Simulation summary

[DFT (PBE)] HfZrSi2O8 in I-4m2, +3% uniaxial strain along [001]: lattice constant a = 6.598 Å, lattice constant c = 6.197 Å, density = 5.587 g/cm³, mean distance to the nearest neighbour = 1.727 Å, shortest distance from Hf to its first shell of neighbours = 2.122 Å, longest distance from Hf to its first shell of neighbours = 2.330 Å
[DFT (PBE)] ordered Ta0.5Nb0.5S4 in P422: lowest optical phonon at the zone centre (negative if imaginary) = 140.5 cm⁻¹
[DFT (PBE)] Pt2Si3 in P63/mmc, +2.4% biaxial strain in the (0001) plane: calculated band gap = 0.00 eV
[DFT (PBEsol)] Ba2TiSnO6 in P4/mmm: calculated band gap = 2.43 eV
[SCAN] zinc-blende Si0.5Ge0.5 (remark: doubtful: it includes the strain energy of another functional's geometry): formation energy = 0.03 eV/atom
[DFT (PBE)] zinc-blende SiC, ε_[001] = -1%, uniaxial: density = 3.187 g/cm³, mean distance to the nearest neighbour = 1.893 Å, shortest distance from C to its first shell of neighbours = 1.893 Å, longest distance from C to its first shell of neighbours = 1.893 Å, mean transverse strain = 0.255 %; vs measured: unstrained SiC (3C, F-43m): density 3.22 g/cm³ (300 K)
[HSE06@PBE] Y2PF3 in Cmmm, under 2 GPa: calculated smallest direct gap = 1.917 eV
[r2SCAN meta-GGA] Ta5O12 in C2 (remark: doubtful: it includes the strain energy of another functional's geometry): formation energy = -2.85 eV/atom
[DFT (PBEsol)] Li2InPb in Fm-3m (remark: doubtful): density of states within about 0.2 eV of the Fermi level = 0.358 states/eV per atom, mean Fermi velocity = 10.85 10⁵ m/s
[r2SCAN meta-GGA] Pb2AlNbO6 in Amm2 (remark: doubtful): mean electron effective mass = 0.89 m_e
[WC] EuPdRuAs2 in P4/nmm: net magnetic moment = 1.36 μB/atom
[DFT (PBE)] HfZr3C2N2 in Cm, -0.75% biaxial strain in the (100) plane: lattice constant a = 10.94 Å, lattice constant b = 3.256 Å, lattice constant c = 5.640 Å, density = 8.463 g/cm³, mean distance to the nearest neighbour = 2.297 Å, shortest distance from Zr to its first shell of neighbours = 2.301 Å
[PBE+D3(BJ)] MoSSe in P-6m2, +2% biaxial strain in the (0001) plane: energy relative to the unstrained cell = 10.71 meV/atom, mean in-plane stress, positive in tension = 4.674 GPa
[GW (G0W0@LDA)] ordered In0.5Al0.5P0.5Sb0.5 in Pmm2, -3% strain along [001], no Poisson relaxation: calculated smallest direct gap = 0.682 eV
[PET-OMat-S (machine-learned potential)] AlF3 in Pm-3m, +1.5% uniaxial strain along [001]: energy relative to the unstrained cell = 2.290 meV/atom, uniaxial stress, positive in tension = 3.984 GPa
[DFT (PBEsol)] Co3PdSi4 in R3, (10-10) plane strained biaxially by +2%: density of states within about 0.2 eV of the Fermi level = 0.433 states/eV per atom, energy relative to the unstrained cell = 9.981 meV/atom, mean in-plane stress, positive in tension = 6.851 GPa
[r2SCAN meta-GGA] hexagonal ReB2, ε_[1-100] = +1%, uniaxial: volume = 9.2 Å³/atom; vs measured: unstrained ReB2 (P63/mmc): volume 9.08 Å³/atom (diffraction)
[optB88-vdW] WZrS4 in P-6m2 (remark: doubtful): density of states within about 0.2 eV of the Fermi level = 0.189 states/eV per atom
[DFT (PBEsol)] Mg3Zn4S3Se4 in Imm2, (001) plane strained biaxially by -4.5%: mean electron effective mass = 0.16 m_e
[MACE-MPA-0 (machine-learned potential)] IrPt7Si8 in Pm, (100) biaxial strain, ε∥ = +3%, ε⊥ = 0: energy relative to the unstrained cell = 33.81 meV/atom, mean in-plane stress, positive in tension = 10.77 GPa
[r2SCAN meta-GGA] ordered W0.8Mo0.2N in P-6m2, ε_[0001] = -0.5%, uniaxial: density of states within about 0.2 eV of the Fermi level = 0.524 states/eV per atom, energy relative to the unstrained cell = 0.487 meV/atom, uniaxial stress, positive in tension = -2.734 GPa
[rev-vdW-DF2] NbMoTe4 in P-6m2, (0001) plane strained biaxially by +2.4%: lattice constant a = 3.690 Å, lattice constant c = 13.63 Å, density = 7.226 g/cm³, mean distance to the nearest neighbour = 2.784 Å, shortest distance from Nb to its first shell of neighbours = 2.807 Å, longest distance from Nb to its first shell of neighbours = 2.807 Å
[DFT (PBEsol)] ordered Zn0.5Hg0.5Br2, sheet, strained +1.2% along both in-plane axes: electron affinity = 4.71 eV
[PBE+D3(BJ)] Re3S4Cl in P-1, (001) biaxial strain, ε∥ = +3%, ε⊥ = 0 (remark: doubtful): mean electron effective mass = 1.30 m_e